First-principles data

Crystal	Symmetry	Case	Functional	Remark	Result	expt.
wolframite-type NiMoO4	-	Se substituting for Ni (SeNi), 1 of 4 replaced	SCAN+rVV10	not the ground state; doubtful: the moment doesn't fit the electron count, so bands are partly filled on this k-mesh	calculated largest Eg near the Fermi energy 1.579 eV; calculated HOMO-LUMO gap 0.000 eV	undoped NiMoO4 (P2/c): band gap = 1.7 eV (polycrystal, 295 K, optical reflectance edge)
HfCuSiAs	P4/nmm	-	r²SCAN+SOC	-	atomic volume 15.8 Å3/atom	-
AgInTe2	I-42d	Hf substituting for Ag, 1 in 10	WC	doubtful: it includes the strain energy of another functional's geometry	substitution energy E_sub 1.17 eV	-
CaZn2GaAl	-	thin (100)-oriented layer, thickness ≈ 10 Å, indexed as {100} in the underlying tetragonal cell, Cd substituted for the outermost Al	HSEsol	-	workfunction 3.94 eV	-